Q: What does r2SCAN give for SnPdNiSr [P-6m2]?
A: The mass density is 6.723 g cm⁻³, the average nearest-neighbour interatomic distance is 2.725 Å, the a-axis length is 4.479 Å, the lattice constant c is 10.56 Å and the ⟨dNN⟩ (Sn site, 6-fold coordination) is 2.625 Å.

In the lab, CaGe2O5 (P-1) shows c = 6.862 Å (powder X-ray diffraction, on the paper's own axes). In the lab, CaGe2O5 (phase not stated) shows a density of 4.86 g/cm³.
Task: estimate the r2SCAN result for triclinic CaGe2O5.
Answer: mass density 4.823 g cm⁻³, average nearest-neighbour interatomic distance 1.841 Å, a-axis length 5.431 Å, cell length b 5.550 Å, lattice constant c 6.891 Å and ⟨dNN⟩ (Ca site, 7-fold coordination) 2.436 Å

Q: What does r2SCAN give for NaBaOH [P4/nmm]?
A: The mass density is 4.294 g cm⁻³, the average nearest-neighbour interatomic distance is 2.275 Å, the a-axis length is 4.041 Å, the lattice constant c is 8.398 Å and the ⟨dNN⟩ (Na site, 5-fold coordination) is 2.193 Å.

Task: estimate the r2SCAN result for AgIn [R-3m].
Answer: mass density 8.907 g cm⁻³, average nearest-neighbour interatomic distance 2.971 Å, a-axis length 3.214 Å, lattice constant c 13.92 Å and shortest interatomic distance involving Ag 2.971 Å

Q: What does r2SCAN+rVV10 give for TiW2Te6 [P-6m2]?
A: The mass density is 7.983 g cm⁻³, the average nearest-neighbour interatomic distance is 2.740 Å, the a-axis length is 3.600 Å, the lattice constant c is 21.89 Å and the ⟨dNN⟩ (Te site, 3-fold coordination) is 2.740 Å.

When AgDySe2 (tetragonal, AgYbS2 type, I41md) is measured, the density is 7.29 g/cm³ (X-ray).
Task: estimate the PBEsol result for AgDySe2 [R-3m].
Answer: mass density 7.809 g cm⁻³, average nearest-neighbour interatomic distance 2.833 Å, a-axis length 4.131 Å, lattice constant c 18.49 Å and ⟨dNN⟩ (Ag site, 6-fold coordination) 2.827 Å

Q: What does PBEsol give for NiPrSi [P4/nmm]?
A: The mass density is 7.053 g cm⁻³, the average nearest-neighbour interatomic distance is 2.546 Å, the a-axis length is 4.022 Å, the lattice constant c is 6.628 Å and the ⟨dNN⟩ (Ni site, 4-fold coordination) is 2.337 Å.

Q: What does PBEsol give for Al4Pt2CoTa [P4/mmm]?
A: The mass density is 10.77 g cm⁻³, the average nearest-neighbour interatomic distance is 2.663 Å, the a-axis length is 4.031 Å, the lattice constant c is 7.004 Å and the ⟨dNN⟩ (Pt site, 12-fold coordination) is 2.720 Å.

Task: estimate the HSE06 result for Cd2SrBr6 [C2/m].
Answer: mass density 4.243 g cm⁻³, average nearest-neighbour interatomic distance 2.746 Å, a-axis length 14.41 Å, cell length b 5.445 Å, lattice constant c 9.708 Å and interaxial angle β in the conventional cell 125.6 °

Q: What does r2SCAN give for PbGe8Si3 [P3m1]?
A: The mass density is 5.168 g cm⁻³, the average nearest-neighbour interatomic distance is 2.445 Å, the a-axis length is 4.020 Å, the lattice constant c is 20.03 Å and the ⟨dNN⟩ (Pb site, 4-fold coordination) is 2.607 Å.

Task: estimate the r2SCAN result for MgPb2SSe2 [I4mm].
Answer: mass density 6.697 g cm⁻³, average nearest-neighbour interatomic distance 2.726 Å, a-axis length 4.207 Å, lattice constant c 17.61 Å and ⟨dNN⟩ (Mg site, 6-fold coordination) 2.853 Å

Q: What does r2SCAN give for Cr4VN3 [P63/mmc] (remark: doubtful)?
A: The mass density is 5.929 g cm⁻³, the average nearest-neighbour interatomic distance is 2.129 Å, the a-axis length is 2.913 Å, the lattice constant c is 22.94 Å and the ⟨dNN⟩ (V site, 12-fold coordination) is 2.819 Å.

Q: What does PBEsol give for Rh4Cu6NiRu [P-1]?
A: The mass density is 10.72 g cm⁻³, the average nearest-neighbour interatomic distance is 2.544 Å, the a-axis length is 4.499 Å, the cell length b is 5.245 Å, the lattice constant c is 6.802 Å and the ⟨dNN⟩ (Cu site, 12-fold coordination) is 2.583 Å.

Q: What does r2SCAN+rVV10 give for ZrMo2S3Te3 [P3m1]?
A: The mass density is 6.087 g cm⁻³, the average nearest-neighbour interatomic distance is 2.612 Å, the a-axis length is 3.526 Å, the lattice constant c is 19.31 Å and the ⟨dNN⟩ (Mo site, 6-fold coordination) is 2.602 Å.

Q: What does r2SCAN give for La2PdCuSb2O2 [P-4m2]?
A: The mass density is 7.345 g cm⁻³, the average nearest-neighbour interatomic distance is 2.510 Å, the a-axis length is 4.270 Å, the lattice constant c is 8.970 Å and the ⟨dNN⟩ (Cu site, 8-fold coordination) is 2.812 Å.

Task: estimate the r2SCAN result for SrGeN2O8 [C2/m].
Answer: mass density 4.064 g cm⁻³, average nearest-neighbour interatomic distance 1.512 Å, a-axis length 7.438 Å, cell length b 4.816 Å, lattice constant c 7.271 Å and interaxial angle β in the conventional cell 97.20 °